| Compound | Symmetry | Case | experimental value | Method | Remark | Result |
|---|---|---|---|---|---|---|
| tetragonal AlMnSi | #139 | - | - | r²SCAN | - | density of states N(E) averaged over approximately E$_{F}$ ± 0.2 eV 0.606 states/eV per atom |
| tetragonal Fe$_{2}$CaSi$_{2}$ | #139 | +1% uniaxial strain along [100] | - | TPSS | - | calculated electronic band gap 0.00 eV |
| rhombohedral Ga$_{5}$N$_{3}$As$_{2}$ | #160 | +2% biaxial strain in the (10-10) plane, other dimensions held | - | GGA-PBEsol | without LO-TO splitting | top zone-centre optical mode 600 cm⁻¹ |
| monoclinic BiLa$_{4}$AsSb$_{2}$ | #10 | - | - | HSE | - | formation energy per atom -1.52 eV/atom |
| hexagonal Ag$_{2}$Na$_{2}$SeTe | #187 | - | - | LDA | - | volume per atom 22.1 Å³/atom |
| trigonal B$_{2}$Ga$_{4}$As$_{3}$Sb$_{3}$ | #156 | - | - | r²SCAN | metallic, and in good metals electrons carry most of the heat; the lattice part leaves out scattering by electrons, so may be too high | frequency of the lowest Γ-point optical mode (negative values denote imaginary frequencies) 36.02 cm⁻¹; isotropic average of the lattice thermal conductivity tensor at room temperature 4.398 W/(m K); κ$_{ph}$(300 K) perpendicular to the c axis 4.072 W/(m K); mean phonon thermal conductivity κ$_{ph}$ at room temperature, excluding phonon-isotope scattering 4.430 W/(m K) |
| CuAgB2S4 | I-4 | +2.4% biaxial strain in the (100) plane | - | HSE | - | volume per atom 15.6 Å³/atom |
| cubic AlRh$_{7}$ | #225 | - | - | PET-MAD-S 1.6 (machine-learned potential) | - | formation energy per atom -0.28 eV/atom |
| rhombohedral Bi$_{3}$GaAl$_{2}$Rb$_{3}$H$_{3}$ | #146 | +3% uniaxial strain along [1-100] | - | r²SCAN | without LO-TO splitting | top zone-centre optical mode 1615 cm⁻¹ |
| monoclinic GaInTe$_{2}$S | #8 | - | - | PET-OMAD-S+D3(BJ) (machine-learned potential) | - | Hill shear modulus 16.14 GPa; Young's modulus (Voigt–Reuss–Hill average) 42.23 GPa; maximum zone-centre phonon frequency ω$_{max}$ of the modelled cell 313.1 cm⁻¹; mixing energy relative to InGaTe$_{3}$ and InGaS$_{3}$ in the Cmc21 structure 50.40 meV atom⁻¹; Voigt-Reuss-Hill Poisson ratio ν$_{VRH}$ 0.308 |
| monoclinic PtPdBa$_{2}$Te$_{2}$ | #7 | - | - | SevenNet-l3i5 (machine-learned potential) | - | formation energy per atom -1.19 eV/atom |
| cubic CoMnHfGe | #216 | - | - | PBEsol+DMFT | - | long-time d-shell moment in the paramagnet (maximum over sites) 0.250 μB; maximum instantaneous local moment of a d shell 1.810 μB |
| trigonal Al$_{3}$GaN$_{2}$As$_{2}$ | #156 | on the lattice of GaAl3N2P2 | - | HSE | - | density of states N(E) averaged over approximately E$_{F}$ ± 0.2 eV 0.057 states/eV per atom |
| LaPtCu4 | F-43m | - | - | LDA | - | volume per atom 14.4 Å³/atom |
| cubic Zr$_{2}$C | #227 | on the lattice of Ti2C | - | optB88-vdW | - | density of states N(E) averaged over approximately E$_{F}$ ± 0.4 eV 0.612 states/eV per atom |
| rhombohedral AuCa$_{2}$N | #166 | - | - | MACE-MPA-0 (machine-learned potential) | - | frequency of the lowest Γ-point optical mode (negative values denote imaginary frequencies) 71.52 cm⁻¹ |
| rhombohedral In$_{2}$O$_{3}$ | #148 | +0.75% shear strain between [11-20] and [1-100] | - | r²SCAN | - | ⟨d$_{NN}$⟩ 2.119 Å; minimum first-shell coordination distance d$_{min}$ of In 2.102 Å; longest In bond length in the first coordination shell 2.340 Å |
| TaB | Cmcm | +1.6% biaxial strain in the (001) plane | - | HSEsol | - | density of states N(E) averaged over approximately E$_{F}$ ± 0.2 eV 0.193 states/eV per atom; mean Fermi velocity ⟨v$_{F}$⟩ 7.194 10⁵ m/s; strain-induced change in total energy 11.22 meV atom⁻¹; mean in-plane normal stress in the tension-positive convention 9.898 GPa |
| LaAg4In2 | I4/mmm | - | - | PET-MAD-S 1.6 (machine-learned potential) | - | formation energy per atom -0.26 eV/atom |
| ScZnAlO4 | R3m | -3.6% uniaxial strain along [0001] | - | GGA-PBEsol | - | volume per atom 10.7 Å³/atom |
| WSnBaO6 | P312, No. 149 | fixed SrSnWO6 cell | - | MS-PBEl | - | calculated direct band gap 2.694 eV |
| ZrInSi2 | P4/mmm | - | - | HSE | without LO-TO splitting | top zone-centre optical mode 245 cm⁻¹ |
| orthorhombic Mg$_{2}$PAs$_{3}$ | #36 | - | - | N12 | - | average electron effective mass 0.45 m_e |
| SiSn3O8 | C2/m | - | - | LDA | - | calculated direct band gap 1.542 eV |
| Zn2SSe | P3m1 | - | - | BEEF-vdW | - | total-energy difference E − E_R3m 4.47 meV atom⁻¹ |
| orthorhombic NaO$_{3}$ | #44 | - | volume 13.33 Å³/atom (diffraction) | HSE | - | volume per atom 12.8 Å³/atom |
| trigonal MoHfSi$_{2}$C$_{4}$ | #156 | - | - | PET-OMat-S (machine-learned potential) | - | Hill shear modulus 62.80 GPa; Young's modulus (Voigt–Reuss–Hill average) 169.2 GPa; elastic stiffness c11 305.9 GPa; elastic stiffness c12 103.7 GPa; elastic stiffness c13 115.7 GPa; elastic stiffness c33 383.8 GPa |
| YCu5As | P4/mmm | - | - | vdW-DF3-opt2 | - | density of states N(E) averaged over approximately E$_{F}$ ± 0.2 eV 0.437 states/eV per atom |
| Zr3CuZn2 | P4/mmm | on the lattice of Ti3CuZn2 | - | PBEsol+SOC | - | density of states N(E) averaged over approximately E$_{F}$ ± 0.2 eV 0.741 states/eV per atom |
| cubic ZnBe$_{3}$Se$_{4}$ | #215 | - | - | DD-RSH-CAM | - | calculated electronic band gap 4.03 eV |
| Z-phase CrTaN | #129 | - | - | HISS | without LO-TO splitting | top zone-centre optical mode 633 cm⁻¹ |
| tetragonal CuAg$_{2}$AsTe$_{4}$ | #82 | +2% biaxial strain in the (110) plane | - | GGA-PBEsol | - | density of states N(E) averaged over approximately E$_{F}$ ± 0.2 eV 0.387 states/eV per atom; strain-induced change in total energy 5.068 meV atom⁻¹; mean in-plane normal stress in the tension-positive convention 1.382 GPa |